Calculated properties

When Ti2W3 in R-3m, no. 166 is calculated with EAM (force field), the cell volume per atom is 16.7 A^3/atom.
We ran hybrid DFT (HSE06) on V3W2 in Fmmm and found that its cell volume per atom is 14.0 A^3/atom.
When Mo2Co3Ni in P-6m2, no. 187 is calculated with hybrid DFT (HSE06) (remark: doubtful), the cell volume per atom is 13.1 A^3/atom.
We ran DFT (PBEsol) on In2GaAlSe4 in C2, no. 5 ((001) biaxial strain, ε = +1.5%) and found that its cell volume per atom is 27.4 A^3/atom.
When CsLiZnTe2 in I-4m2, no. 119 is calculated with r²SCAN+D3(BJ), the cell volume per atom is 30.7 A^3/atom.
We ran SCAN on Hf2TiInC in P4/mmm, no. 123 and found that its cell volume per atom is 16.9 A^3/atom.
We ran DFT (PBEsol) on SrPbSe2 in P4/mmm and found that its cell volume per atom is 29.0 A^3/atom.
We ran DFT (PBEsol) on ε-In2S3 and found that its cell volume per atom is 22.0 A^3/atom. Experimentally, it has a volume of 21.83 Å³/atom (diffraction).